First-principles data

Task: estimate the GLLB-SC result for the (11-20) facet of trigonal C2HfSi (No. 156) (d_slab = 10.1 Å).
Answer: theoretical E_g^dir 2.685 eV

Q: What does rSCAN give for a neutral As vacancy in Ga4As3P (P-43m) (32-atom cell) (remark: doubtful: the moment doesn't fit the electron count, so bands are partly filled on this k-mesh)?
A: The net spin magnetic moment per cell is 0.691 μB and the max. atomic spin moment m_s is 0.043 μB.

Q: What does DFT (PBE) give for a sheet of trigonal MoSSe (No. 164) (3L) (remark: doubtful)?
A: The electron affinity (EA) is 4.33 eV.

Task: estimate the revTPSS result for a sheet of Pt4SeS7 (P3m1) (2 layers) (remark: doubtful).
Answer: E_vac − E_VBM 5.82 eV

Task: estimate the PBE0@PBE result for a sheet of PdPtS2Se2.
Answer: theoretical bandgap 2.78 eV

Q: What does optB86b-vdW give for the (001) facet of orthorhombic HfN3Zr2 (No. 71) (d_slab = 19.3 Å)?
A: The theoretical bandgap is 0.00 eV.

Q: What does DFT (PBE) give for the (110) surface of Pt2AgZn (P4/mmm) (6.1 Å film)?
A: The E_surf is 1.42 J/m².

Q: What does vdW-DF give for a sheet of monoclinic ordered MoTe0.5S1.5 (No. 8) (2L) (remark: doubtful)?
A: The E_vac − E_VBM is 4.16 eV.

Q: What does DFT (PBE) give for a neutral C vacancy (VC) (site 3 of 3) in trigonal C6Ta5Zr (No. 164) (36-atom simulation cell)?
A: The electronic density of states near the Fermi level (within about 0.4 eV) is 0.302 states/eV per atom.

Task: estimate the PBE+D3(BJ) result for a neutral Ga vacancy (site 2 of 2) in InGa3As4 (Amm2) (32-atom cell, from the pure elements) (remark: doubtful: it includes the strain energy of another functional's geometry).
Answer: ΔE_f 3.07 eV

Q: What does DFT-LDA give for cubic CaMg3Se4 (No. 221)?
A: The formation enthalpy is -1.52 eV/atom.

Q: What does PW91 give for the (10-11) facet of trigonal HfLi2N2 (No. 164) (d_slab = 5.0 Å)?
A: The E_surf is 1.36 J/m².

Q: What does HSE06 hybrid DFT give for the (11-20) surface of B2NP (R3m) (7.3 Å film)?
A: The E_vac − E_VBM is 5.51 eV.

Q: What does DFT (PBE) give for a Zr-on-vanadium substitution (Zr_{V}) (next to 6 Si, 4 Ta and 2 V) in orthorhombic MoSi4TaV2 (No. 25) (x_Zr = 12.5%)?
A: The electronic density of states near the Fermi level (within about 0.4 eV) is 0.615 states/eV per atom.

Q: What does r2SCAN meta-GGA give for the (100) facet of tetragonal CuNaSe (No. 129) (d_slab = 10.1 Å) (remark: doubtful: it includes the strain energy of another functional's geometry)?
A: The E_surf is 0.47 J/m².

Task: estimate the DFT-LDA result for a sheet of HfPtS2Se2 (Pm) (1 layer) (remark: doubtful).
Answer: E_vac − E_VBM 5.51 eV

Q: What does PET-OMAD-S (machine-learned potential) give for the (001) surface of GeSiO4 (P21/c) (7.1 Å film)?
A: The E_surf is 1.77 J/m².

Q: What does PET-OMat-S+D3(BJ) (machine-learned potential) give for monoclinic S10Sn4V (No. 12)?
A: The lowest Γ-point phonon frequency excluding acoustic modes (imaginary reported as negative) is -77.01 1/cm.

Task: estimate the optB88-vdW result for trigonal ordered GaTe0.5Se0.5 (No. 164).
Answer: theoretical largest E_g near the Fermi energy 0.321 eV and theoretical highest occupied to lowest unoccupied eigenvalue gap 0.321 eV
In the lab, GaTe0.5Se0.5 (alloy, monoclinic, C2/m) shows a band gap of 1.8 eV (nanostructure, photoluminescence).

Q: What does DFT (PBE) give for the (110) facet of rock-salt NTi (d_slab = 10.4 Å)?
A: The work function is 3.12 eV.
Experiment gives NTi (Fm-3m) a work function of 3.74 eV (approximate value).

Q: What does DFT (PBEsol) give for luzonite-type Al0.25Ga0.75As?
A: The theoretical density is 4.890 g/cm3, the average nearest-neighbour interatomic distance is 2.454 angstrom, the a is 5.667 angstrom, the mean nearest-neighbour (NN) distance of gallium for a coordination number of 4 is 2.454 angstrom and the mean nearest-neighbour (NN) distance of aluminum for a coordination number of 4 is 2.454 angstrom.

Task: estimate the PET-OMAD-S (machine-learned potential) result for the (0001) facet of rhombohedral Ga2Li3 (No. 166) (d_slab = 18.4 Å).
Answer: E_surf 1.77 J/m²

Task: estimate the DFT (PBEsol) result for cubic ordered Na0.75Li0.25F (No. 221).
Answer: theoretical density 2.737 g/cm3, average nearest-neighbour interatomic distance 2.259 angstrom, a 4.517 angstrom, mean nearest-neighbour (NN) distance of lithium for a coordination number of 6 2.259 angstrom and mean nearest-neighbour (NN) distance of sodium for a coordination number of 6 2.259 angstrom

Task: estimate the DFT-LDA result for the (11-20) facet of trigonal LaO3Y (No. 156) (d_slab = 3.8 Å).
Answer: electron affinity (EA) 1.76 eV

Q: What does SevenNet-0 (machine-learned potential) give for scheelite-type CrO4Y?
A: The volume per atom is 12.2 Å³ per atom.
Experiment gives CrO4Y (I41/amd) a volume of 13.17 Å³/atom (diffraction).

Task: estimate the r2SCAN meta-GGA result for the (001) facet of galena (PbS) (d_slab = 6.0 Å).
Answer: theoretical bandgap 2.11 eV
Measurements on bulk PbS (NaCl type, Fm-3m) find a band gap of 0.42 eV.

Q: What does DFT (PBEsol) give for zinc-blende CdS?
A: The reciprocal of the direction-averaged inverse hole effective mass is 0.272 m_e and the maximum phonon frequency at Γ (simulation cell) is 295.6 1/cm.
In experiments on CdS (P63mc), the hole mass is 0.8 m_e (300 K).

Task: estimate the DFT (PBE) result for a sheet of trigonal HfSSe (No. 156) (3L) (remark: doubtful).
Answer: E_vac − E_VBM 5.62 eV

Q: What does HSE06 hybrid DFT give for the (110) facet of zinc-blende CTi (d_slab = 14.9 Å)?
A: The E_vac − E_VBM is 3.91 eV.

Task: estimate the r2SCAN meta-GGA result for the (001) surface of rock-salt InP (Fm-3m) (8.2 Å film).
Answer: electronic density of states near the Fermi level (within about 0.2 eV) 0.520 states/eV per atom

Task: estimate the DFT (PBE) result for the (11-20) surface of ZnSiN2 (R3m) (6.2 Å film).
Answer: E_surf 1.01 J/m²

Task: estimate the PBE0@PBE result for the (10-10) facet of wurtzite CSi (hydrogen-terminated film, 5.3 Å thick).
Answer: theoretical E_g^dir 5.277 eV
As measured, bulk CSi (3C, F-43m) has a smallest direct gap of 6.0 eV (298 K).